Calculated properties

SrTa2O6 [P4/mmm] (+1% biaxial strain in the (001) plane) was studied in HSE06, where its atomic volume equals 13.9 A^3/atom. In the lab, unstrained SrTa2O6 (Pnma) shows a volume of 13.12 Å³/atom (diffraction).